| crystal | space group | system | theory | remark | result | observed |
|---|---|---|---|---|---|---|
| monoclinic Ga2Zn | C2/m | - | PET-OMAD-S (machine-learned potential) | - | volume per atom 16.5 Å^3/atom | - |
| monoclinic K2GeSeTe | P2_1/m | - | GGA-PBEsol | - | volume per atom 35.1 Å^3/atom | - |
| CuGe2As3 | Cm | - | r²SCAN | - | density of electronic states g(E) within roughly 0.4 eV on either side of the Fermi level 0.109 states/eV per atom | - |
| tetragonal Nb3WMo4 | P4/mmm | - | HSE | without LO-TO splitting | highest-frequency Γ mode without LO–TO splitting 271 cm-1 | - |
| hexagonal Lu4SnC2P | P-6m2 | - | r²SCAN | - | density of electronic states g(E) within roughly 0.2 eV on either side of the Fermi level 0.248 states/eV per atom; Hill shear modulus 60.13 GPa; polycrystalline Young's modulus (Hill) 148.3 GPa; c11 168.5 GPa; c12 69.73 GPa; c13 39.31 GPa | - |
| Sc2Ga3N5 | Imm2 | - | GGA-PBEsol | - | ΔH_f -0.98 eV/atom | - |
| Cd2HgZn3Se6 | P3m1 | - | r²SCAN | - | effective mass of electrons 0.08 m_e | - |
| tetragonal La2CuZnN | P4/mmm | - | GGA-PBEsol | - | computed bandgap energy 0.00 eV | - |
| tetragonal B3N2As | I-4m2 | at 7.5 gigapascals | GGA-PBEsol | without LO-TO splitting | highest-frequency Γ mode without LO–TO splitting 1015 cm-1 | - |
| tetragonal Rb6Au4BrCl | I4/mmm | using the Cs6Au4BrCl cell parameters | DD-RSH-CAM | - | computed bandgap energy 2.06 eV | - |
| orthorhombic CuSiO3 | Pmma | -3% strain applied along the [010] axis | HSE06+D3(BJ) | not the ground state | volume per atom 11.0 Å^3/atom | unstrained CuSiO3 (R-3): volume = 15.50 Å³/atom (diffraction) |
| monoclinic Al8P5Sb3 | Pm | ε_biax = +0.75% in the (010) plane | HSE | - | unit-cell parameter a 6.674 Å; cell length b 4.017 Å; c lattice constant 14.14 Å; ρ 3.223 g/cm3; mean NN distance 2.435 Å; shortest Sb–neighbor distance in the first coordination shell 2.590 Å | - |
| zinc-blende AlAs | - | at 4.5 gigapascals | GGA-PBEsol | doubtful | isotropically averaged linear thermal expansion coefficient (TEC) at 300 K 1.692 10⁻⁶/K | AlAs (F-43m) at ambient pressure: linear thermal expansion coefficient = 5.2 10⁻⁶/K (300 K) |
| tetragonal Al2AsSb | P-4m2 | - | GGA-PBEsol | - | bulk modulus 62 GPa | - |
| tetragonal Nb2PtAu | P4/mmm | - | r²SCAN | - | ΔH_f -0.40 eV/atom | - |
| tetragonal AgZn2Al | I-4m2 | - | r2SCAN+SOC | - | computed bandgap energy 0.00 eV | - |
| rhombohedral YTlTe2 | R-3m | - | GGA-PBEsol | without LO-TO splitting | highest-frequency Γ mode without LO–TO splitting 176 cm-1 | - |
| orthorhombic Zn5S2Se2Te | Imm2 | - | HSE | - | computed bandgap energy 2.11 eV | - |
| hexagonal LuPtP | P-6m2 | - | r2SCAN+SOC | - | computed bandgap energy 0.00 eV | - |
| trigonal SnGeSi4 | P3m1 | -1.6% strain applied along the [0001] axis | r²SCAN | - | computed bandgap energy 0.00 eV | - |
| ilmenite-type CuVO3 | R-3 | - | HSE | - | volume per atom 10.2 Å^3/atom | - |
| delafossite PtCoO2 | - | - | DFT-LDA | - | density of electronic states g(E) within roughly 0.2 eV on either side of the Fermi level 0.201 states/eV per atom; mean Fermi speed 5.712 10⁵ m/s | - |
| orthorhombic W2Nb | Cmcm | - | optB86b-vdW | - | density of electronic states g(E) within roughly 0.2 eV on either side of the Fermi level 0.419 states/eV per atom | - |
| tetragonal Zr6WPt | I4/mmm | - | GGA-PBEsol | - | density of electronic states g(E) within roughly 0.2 eV on either side of the Fermi level 1.091 states/eV per atom | - |